Simulation summary

Crystal & Symmetry & Functional & Result & measured \\
\hline
orthorhombic RbFeCl3 & #38 & r²SCAN+rVV10 & site magnetic moment (max.) 3.52 μ_B & RbFeCl3 (P63/mmc): ordered moment = 2 μB (for Fe, 1.6 K, neutron powder diffraction) \\
tetragonal LiAl(SO4)2 & #81 & G₀W₀@r²SCAN & minimum direct G0W0 band gap (r2SCAN starting point) 10.08 eV; direct QP gap minus fundamental QP gap (G_0W_0 from r2SCAN) 0.03 eV & - \\